Simulation summary

When Au (space group Fm-3m) is calculated with DFT-PBE, the density of states within about 0.4 eV of the Fermi level is 0.332 states/eV per atom, the shear modulus (Hill average) is 18.78 GPa, the Young's modulus (Hill average) is 53.90 GPa, the elastic constant C11 is 154.1 GPa, the elastic constant C12 is 131.6 GPa and the elastic constant C44 is 26.41 GPa. Experimentally, Au (Fm-3m) has a shear modulus of 27 GPa (approximate value), a Young's modulus of 79 GPa, a C11 of 192.3 GPa (fcc, 300 K), a C12 of 162.98 GPa (single crystal, 296.5 K) and a C44 of 42.4 GPa (cubic, single crystal, 298 K, adiabatic).

When Ga on the Ge site in rhombohedral ordered Sn0.5Ge0.25Si0.25 (space group R-3m) (with 12.5% gallium) is calculated with optB88-vdW, the density of states within about 0.4 eV of the Fermi level is 0.150 states/eV per atom.

When a neutral Si monovacancy (next to 3 Co, 1 Ni and 6 Si) in orthorhombic Co3NiSi8 (space group Pmmm) (supercell size: 24 atoms) is calculated with revPBE, the density of states within about 0.4 eV of the Fermi level is 0.345 states/eV per atom.

When W3MoSi8 (space group P2/m) is calculated with DFT-PBE, the density of states within about 0.4 eV of the Fermi level is 0.122 states/eV per atom.